Compound & Functional & Volume [Å³ per atom] & experimental value \\
\hline
beta-K2SO4-type Tl₂SeO₄ & rVV10 & 18.9 & volume = 18.91 Å³/atom (diffraction) \\